Simulation summary

At the hybrid DFT (HSE06) level, Ge3Si (P-6m2) (+2% uniaxial strain along [0001]) shows a theoretical band-gap energy of 0.61 eV.
At the SevenNet-0 (machine-learned potential) level, high quartz (SiO2) shows a ΔE (vs. C2/c phase) of 1.87 meV per atom.
According to MACE-MPA-0 (machine-learned potential), B3 MgO (remark: without LO-TO splitting) has a highest Γ-point phonon frequency of 447 cm⁻¹. When MgO (rocksalt, Fm-3m) is measured, the highest zone-centre phonon is 401 cm⁻¹ (powder, IR absorption).
According to DFT (PBE), α-GeTe (R3m, No. 160) has a minimum optical phonon frequency ω_min at the Γ point (imaginary modes negative) of 91.45 cm⁻¹.